Calculations on ordered Mg$_{0.5}$Hg$_{0.5}$S$_{0.75}$Se$_{0.25}$ (R3m, #160) with GGA-PBE yield an atomic volume of 26 Å3/atom.
With r²SCAN, we obtain for ordered Sn$_{0.5}$Si$_{1.5}$GeC (Cm, #8) (-1% biaxial strain parallel to (001)) an atomic volume of 16 Å3/atom.
Calculations on PtS2 (P-3m1) with GFN1-xTB (tight binding) yield an atomic volume of 16 Å3/atom. As measured, it has a volume of 18.26 Å³/atom (diffraction).
With PET-MAD-S 1.6 (machine-learned potential), we obtain for ordered Si$_{0.5}$Sn$_{0.5}$ (P6$_{3}$mc, #186) an atomic volume of 27 Å3/atom.
With GGA-PBEsol, we obtain for Ge$_{6}$SSe$_{2}$Te$_{3}$ (C2/m, #12) (pressurized to 3 GPa) an atomic volume of 22 Å3/atom.
Calculations on ordered In$_{1.5}$Ga$_{0.5}$O$_{3}$ (R3, #146) (+1.2% biaxial strain parallel to (11$\bar{2}$0)) with PET-MAD-S 1.6 (machine-learned potential) yield an atomic volume of 12 Å3/atom.
With optB86b-vdW, we obtain for TiTaRuNi (F$\bar{4}$3m, #216) (pressurized to 2 GPa) an atomic volume of 14 Å3/atom.
Calculations on BeCe$_{2}$As$_{2}$Te (P$\bar{6}$m2, #187) (pressurized to 4.5 GPa) with CHGNet 0.3.0 (machine-learned potential) (remark: doubtful: it relaxed to a cell whose proportions differ from the given one's by over 8%) yield an atomic volume of 28 Å3/atom.
Calculations on SnMoSe$_{4}$ (P$\bar{6}$m2, #187) with rev-vdW-DF2 yield an atomic volume of 23 Å3/atom.
Calculations on KLaHfTiO6 (F-43m) (at 6 GPa) with r²SCAN yield an atomic volume of 12 Å3/atom.
Calculations on Cu$_{7}$Ni (Fm$\bar{3}$m, #225) with GFN1-xTB (tight binding) yield an atomic volume of 14 Å3/atom.
Calculations on Heusler Rh$_{2}$CuSn (Fm$\bar{3}$m, #225) (+3.6% biaxial strain parallel to (001)) with GGA-PBE yield an atomic volume of 15 Å3/atom. As measured, unstrained Rh2CuSn (Fm-3m) has a volume of 14.51 Å³/atom (diffraction).